First-principles data

| formula | space group | case | functional | remark | result | lab value |
|---|---|---|---|---|---|---|
| CuNbO3 | C2/m, #12 | +1.5% uniaxial strain along [001] | PET-MAD-S 1.6 (machine-learned potential) | - | average volume per atom 13.8 Å³ per atom | unstrained CuNbO3 (C2/m): volume = 13.54 Å³/atom (diffraction) |
| V3NbMn4 | Pmmm, #47 | - | DFT (r2SCAN) | doubtful: it includes the strain energy of another functional's geometry | E_form -0.07 eV/atom | - |
| Sc2Pd3Au4 | C2/m, #12 | - | DFT-PBEsol | - | E_form -0.70 eV/atom | - |
| AlB2-type NbB2 | P6/mmm, #191 | - | AM05 | - | DOS within ~0.2 eV of E_F 0.353 states/eV per atom; mean Fermi velocity ⟨v_F⟩ 8.082 10⁵ m/s | - |
| Pb3MoO6 | C2/m, #12 | -3% biaxial strain in the (001) plane | DFT (r2SCAN) | - | strong optical absorption onset E_onset at 10 μm⁻¹ 2.354 eV; reflectivity R(λ = 589 nm) 29.78 %; index of refraction at 589 nm 3.394; 589 nm extinction coefficient 0.161; index of refraction at 193 nm 1.893; 193 nm extinction coefficient 1.266 | - |
| PdCo4Ag | F-43m, #216 | - | SevenNet-l3i5 (machine-learned potential) | - | Hill shear modulus 67.20 GPa; isotropic Young's modulus in the Voigt–Reuss–Hill (VRH) scheme 181.8 GPa; stiffness matrix element C11 280.9 GPa; stiffness matrix element C12 167.7 GPa; stiffness matrix element C44 75.38 GPa; Voigt-Reuss-Hill Poisson ratio ν_VRH 0.352 | - |
| NbIrCo2 | Amm2, #38 | - | RPA@r²SCAN | doubtful: it includes the strain energy of another functional's geometry | E_form -0.28 eV/atom | - |
| ordered LiGa1.5Al0.5In | Immm, #71 | - | SevenNet-l3i5 (machine-learned potential) | - | E_form -0.11 eV/atom | - |
| AlCu5 | P2/m, #10 | - | SevenNet-l3i5 (machine-learned potential) | - | lowest optical-branch frequency at the BZ center (negative for an imaginary mode) 86.64 cm⁻¹ | - |
| O | P42/mnm, #136 | at 3 GPa | DFT (LDA) | - | net magnetic moment μ 1.00 μB/atom | - |
| ordered Hf0.5Ti1.5N | P4mm, #99 | +0.75% uniaxial strain along [001] | DFT-PBEsol | - | calculated band gap 0.00 eV | - |
| ordered Sn0.375Ge0.625S | Cm, #8 | Cm order with 25% unlike pairs | MACE-MPA-0 (machine-learned potential) | - | average volume per atom 22.7 Å³ per atom | - |